Mn2FeCo (Pmm2) by RPBE (remark: doubtful) -> calculated bandgap 0.00 eV
HfGe3Si2N8 (Pm) by HSE06@PBE -> calculated bandgap 3.56 eV
S2 Te2 V1 W1 (P-6m2) by PBE+D3(BJ) -> calculated bandgap 0.00 eV
InGa2Al3P6 (Cm), +1.6% uniaxial strain along [001] by HSE06@PBE -> calculated bandgap 2.12 eV
Ge3 La2 Ru6 Si1 (P-6m2), -3.6% biaxial strain in the (0001) plane, other dimensions held by DFT (PBEsol) -> calculated bandgap 0.00 eV
Cl1 F1 Pb1 (P63/mmc), -0.5% uniaxial strain along [0001] by DFT (PBE) -> calculated bandgap 3.52 eV [expt.: unstrained Cl1 F1 Pb1 (P4/nmm): optical gap = 4.59 eV (single crystal, transmission edge)]
Cd2 S1 Se1 (P-4m2) by PBE0@PBE -> calculated bandgap 2.36 eV
Cl3 In4 N3 (Cm), +0.5% biaxial strain in the (001) plane by revPBE+D3(BJ) -> calculated bandgap 0.16 eV
Hf3 Se8 Zr1 (P-4m2) by TPSS -> calculated bandgap 0.28 eV
cubic barium difluoride by PW91 -> calculated bandgap 6.94 eV [expt.: band gap = 10.5 eV]
C5 Pb1 Si4 (I-4m2) by PBE0 -> calculated bandgap 2.39 eV
Pb2 Se4 Si1 (P21/c), +1.5% biaxial strain in the (001) plane, other dimensions held by r2SCAN meta-GGA -> calculated bandgap 1.98 eV